formula, space group, system, method, mean atomic volume [Å3/atom], expt.
trigonal VC₇S₂, No. 143, -, r²SCAN, 12, -
orthorhombic MnCdGeO₄, No. 62, -, r2SCAN+U+rVV10, 13, -
tetragonal Os₂MnO₆, No. 136, -, HSE, 11, -
monoclinic PaInO₄, No. 13, -, r²SCAN, 13, -
rhombohedral Ba₃B₂O₆, No. 167, -, r²SCAN, 16, -
YTiN2, P4/nmm, -, r²SCAN, 13, -
monoclinic RhScNiO₅, No. 14, -, r2SCAN+U, 11, -
hyperkagome Ir₃Na₄O₈, -, -, r²SCAN, 12, -
SbAs, Pbam, -, r2SCAN+rVV10, 27, SbAs (R-3m): volume = 25.35 Å³/atom (diffraction)
NbPdS3, C2/m, -, r2SCAN+rVV10, 19, -
triclinic Be₅Zn₇Si₆O₂₄, No. 1, -, HSE, 11, -
Fe2AgGe, P-3, -, r²SCAN, 14, -
Nb4P3N, P-6m2, -, r2SCAN+rVV10, 15, -
TcClF3, Imm2, -, r2SCAN+rVV10, 15, -
monoclinic PSe₂, No. 4, -, r2SCAN+rVV10, 25, -
Au3P2, Cmcm, no spin, r2SCAN+rVV10, 19, -